Computed values

1. ilmenite sodium metaantimonate(10-11) surface, thickness t = 18.0 Å: PBE surface energy γ 0.92 J m⁻²
2. ZrPtSi in Pnma: PBEsol average volume per atom 16.1 Å³ per atom [experiment: volume = 16.17 Å³/atom (295 K, diffraction)]
3. MgCd4ZnSeS5 in Pm: BLYP (remark: doubtful: it includes the strain energy of another functional's geometry) ΔE_f -0.90 eV per atom
4. α-TiNBr in Pmmn: PBE+D3(BJ) average volume per atom 18.1 Å³ per atom [experiment: volume = 18.26 Å³/atom (diffraction)]
5. In4ScAlAs6 in P3m1: r2SCAN average volume per atom 27.5 Å³ per atom
6. Na2BrF(110) surface in P4/mmm, thickness t = 5.6 Å: PET-MAD-S 1.6 (machine-learned potential) surface energy γ 0.03 J m⁻²
7. wurtzite boron monophosphide(11-20) surface, thickness t = 6.3 Å: HSEsol IP 6.16 eV
8. InGa3P4 in R3m, neutral point defect H_i, cell size N_atoms = 32: PBE+D3 computed widest gap in the density of states around E_F 0.841 eV, computed highest occupied to lowest unoccupied eigenvalue gap 0.000 eV
9. CuSnO2 in P4mm, freestanding sheet, 3 monolayers: r2SCAN+D3(BJ) (remark: doubtful) E_vac − E_F 5.38 eV
10. vacancy-ordered double perovskite cesium chlorostannate(110) surface in Fm-3m, thickness t = 14.6 Å: HSE06@PBE IP 8.20 eV
11. CuPt-type Ga2AsSb, neutral point defect Vac_As, cell size N_atoms = 28: PBE density of states N(E) averaged over approximately E_F ± 0.4 eV 0.231 states/eV per atom
12. P-aurous bromide, freestanding sheet, 3 monolayers: PET-OMat-S+D3(BJ) (machine-learned potential) energy of cleavage 0.31 J m⁻²
13. InGaP2(11-20) surface in P3m1, thickness t = 8.0 Å: HSE06@PBE computed electronic band gap 2.33 eV [experiment: bulk InGaP2 (phase not stated): band gap = 1.8 eV]
14. ZrNCl (zirconium chloronitride) in R-3m, freestanding sheet, 1-layer slab: PBE+D3(BJ) energy of cleavage 0.28 J m⁻²
15. NiAl (nickel monoaluminide) in R-3m: RPBE (remark: doubtful: it includes the strain energy of another functional's geometry) ΔE_f -0.38 eV per atom [experiment: NiAl (Pm-3m): formation enthalpy = -28.1 kcal/mol (298 K)]
16. L10 FeNi(110) surface in P4/mmm, thickness t = 7.0 Å: EAM (force field) surface energy γ 1.90 J m⁻²